Simulation summary

According to r2SCAN, Zn$_{2}$Hg$_{2}$CdSe$_{5}$ (I$\bar{4}$m2) has a D$_{calc}$ of 6.509 g/cm3, a mean nearest-neighbor separation of 2.563 Å, a length of lattice vector a of 4.194 Å, a cell parameter along the c axis of 30.15 Å and an average nearest-neighbor distance at the 4-coordinate Cd site of 2.638 Å.

According to HSE06, GaNiTa (F$\bar{4}$3m) has a length of lattice vector a of 5.696 Å, a D$_{calc}$ of 11.12 g/cm3, a mean nearest-neighbor separation of 2.466 Å, a shortest Ga nearest-neighbour distance of 2.466 Å and a largest Ga–ligand distance in the first coordination shell of 2.466 Å.

At the HSE06 level, AlInRb$_{2}$S$_{4}$ (P2/m) shows a calculated min. direct gap of 3.047 eV.

According to MACE-MPA-0 (machine-learned potential), Ga3Al3P2Sb4 (P3m1) has a formation enthalpy of -0.2 eV/atom.

According to r2SCAN, ReTiSeTe$_{3}$ (P3m1) (remark: doubtful: it includes the strain energy of another functional's geometry) has a formation enthalpy of -0.3 eV/atom.

At the rVV10 level, SnTiZrS$_{6}$ (P3m1) (in the unit cell of ZrTiSnSe$_{6}$) shows a calculated E$_{gap}$ of 0.5 eV.

At the r2SCAN level, InY$_{3}$N (Pm$\bar{3}$m) (+2.25% isotropic strain within the (001) plane) shows a D$_{calc}$ of 5.705 g/cm3, a mean nearest-neighbor separation of 2.620 Å, a shortest Y nearest-neighbour distance of 2.380 Å, a largest Y–ligand distance in the first coordination shell of 2.459 Å and a lattice strain perpendicular to the (001) planes of -1.043 %.

According to MACE-MPA-0 (machine-learned potential), Zr$_{6}$C$_{2}$B (P$\bar{3}$1m) has a Voigt–Reuss–Hill shear modulus of 46.59 GPa, a Hill-averaged Young's modulus of 120.9 GPa, a second-order elastic constant C$_{11}$ of 222.2 GPa, a second-order elastic constant C$_{12}$ of 66.72 GPa, a second-order elastic constant C$_{13}$ of 51.65 GPa and a second-order elastic constant C$_{33}$ of 138.9 GPa.

According to AK13, AgCsO$_{2}$ (C2/c) (remark: doubtful) has a hole effective mass (harmonic mean over directions) of 3.309 m_e.

According to r2SCAN, AlBAs2 (P-4m2) (-1% biaxial strain in the (001) plane) has a lattice strain perpendicular to the (001) planes of 0.615 %.

According to PBEsol, ordered Ge$_{0.6875}$Sn$_{0.3125}$ (P3m1) has a N(E) within ~0.4 eV of E$_{F}$ of 0.182 states/eV per atom.

According to B1WC, MnCa$_{2}$N$_{2}$ (C2/m) has a net magnetic moment μ of 0.0 Bohr magnetons per atom.

At the HSE06 level, CdZn3Se3Te (Pmm2) (+2.4% uniaxial strain along [010], other dimensions held) shows a lowest optical phonon frequency at Γ (imaginary shown as negative) of 48.47 cm⁻¹.

According to LAK, AuPt (Pm$\bar{3}$m) has an average volume per atom of 18 Å³ per atom.

At the r2SCAN level, PbGe$_{3}$Si (Imm2) (-3% uniaxial strain parallel to [010]) shows a N(E) within ~0.2 eV of E$_{F}$ of 0.082 states/eV per atom, an energy relative to the unstrained structure of 6.938 meV per atom and a uniaxial stress (tension positive) of -2.881 GPa.

At the PBEsol+D3(BJ) level, BiLi$_{2}$Rb (R$\bar{3}$m) (remark: doubtful: the gap is so narrow that the bands may be inverted) shows an electron effective mass of 0.09 m_e.

According to PET-OMat-S (machine-learned potential), NbW$_{3}$C$_{2}$N$_{2}$ (Pmm2) has a formation enthalpy of -0.3 eV/atom.

At the PBEsol level, Sr2PdPtAs2 (Pc) shows a N(E) within ~0.4 eV of E$_{F}$ of 0.417 states/eV per atom, a Voigt–Reuss–Hill shear modulus of 35.06 GPa, a Hill-averaged Young's modulus of 92.02 GPa, a highest Γ-point phonon frequency of the simulation cell of 223.1 cm⁻¹, an excess enthalpy over a mechanical mixture of I41md SrPtAs and I41md SrPdAs of -2.027 meV per atom and a Poisson's ratio from the Hill-averaged bulk and shear moduli of 0.312.

At the PBEsol level, Sr$_{2}$LiNSe (P4/mmm) shows a second-order elastic constant C$_{44}$ of 31.36 GPa, a Poisson's ratio from the Hill-averaged bulk and shear moduli of 0.206, a longitudinal sound velocity v$_{l}$ (polycrystalline) of 5.002 km s⁻¹, a transverse elastic wave velocity in the polycrystal of 3.044 km s⁻¹ and an elastic Debye temperature θ$_{D}$ of 362.6 K.

According to rVV10, Hf$_{3}$S$_{4}$Se$_{2}$ (Cm) has a formation enthalpy of -1.6 eV/atom.

At the PBEsol level, NiCoZrSi$_{2}$ (I$\bar{4}$m2) (+2% axial strain along [001] at fixed cross-section) shows a net magnetic moment μ of 0.1 Bohr magnetons per atom.

At the MACE-MPA-0 (machine-learned potential) level, Hg$_{4}$MgSTe$_{4}$ (I$\bar{4}$m2) shows a formation enthalpy of -0.3 eV/atom.

According to r2SCAN, Sc$_{2}$O$_{2}$Se (P$\bar{3}$m1) (-3% axial strain along [0001] at fixed cross-section) has a mean nearest-neighbor separation of 2.228 Å, a shortest O nearest-neighbour distance of 2.092 Å and a largest O–ligand distance in the first coordination shell of 2.130 Å.

According to PBEsol, SnCu$_{3}$ (P6$_{3}$/mmc) has a ρ$_{ph}$(300 K) in the ab plane of 7.519 μΩ cm, a phonon-limited electrical resistivity ρ$_{c}$ at 300 K of 6.314 μΩ cm, an electron-phonon interaction constant lambda of 0.297 and an electron mean free path at 300 K of 14.49 nm. As measured, SnCu3 (Cmcm) has a resistivity of 8.93 μΩ cm (polycrystal, 295 K, van der Pauw). As measured, SnCu3 (phase not stated) has a resistivity of 8.93 μΩ cm (298 K).